Calculated properties

[DFT-HSE06] trigonal BaMnWO₆(11-20) surface in P312, d_slab = 5.1 Å: calculated band-gap energy = 3.26 eV
[DFT-r2SCAN] Ba₂MgF₆, (100) surface slab, ~8 Å thick, indexed on the ordered crystal's axes, outermost F replaced by Cl: E_vac − E_VBM = 7.45 eV
[DFT-r2SCAN] orthorhombic La₄HF₃Cl₈ in Imm2 (remark: doubtful: it includes the strain energy of another functional's geometry): E_form = -3.03 eV atom⁻¹
[DFT-PBEsol] orthorhombic Ca₅TaN₄F₂ in Amm2, neutral V_Ca defect (4-fold site), 36-atom supercell (remark: doubtful: a missing or small moment may come from starting with too little spin, or none): density of electronic states g(E) within roughly 0.4 eV on either side of the Fermi level = 0.092 states/eV per atom
[DFT (LDA)] monoclinic Ga₂AlN₃ in Pm, In_Al defect (site 2 of 2), on 1 of 8 sublattice sites: calculated largest gap near E_F = 2.344 eV, calculated energy separation between the highest filled and lowest empty states = 2.344 eV; vs measured: Ga2AlN3 (alloy, P63mc): band gap = 4.09 eV (film, photoluminescence peak)
[DFT-HSE06] Mo₂SSe₂Te, Sb_Te defect in a sheet, doped with 25% antimony: calculated largest gap near E_F = 0.982 eV, calculated energy separation between the highest filled and lowest empty states = 0.610 eV, net μ_spin per cell = 1 Bohr magnetons, largest atomic spin magnetic moment = 0.307 Bohr magnetons
[DFT-r2SCAN] Ti2Ir2Co2ZnGa in P-4m2, Li substituting for Zn, 1 in 4: substitutional energy = 0.62 eV
[DFT-HSE06] Ca₂Mg₄Zn, (0001) surface slab, ~15 Å thick, indexed on the ordered crystal's axes, outermost Mg replaced by Li: calculated band-gap energy = 0.00 eV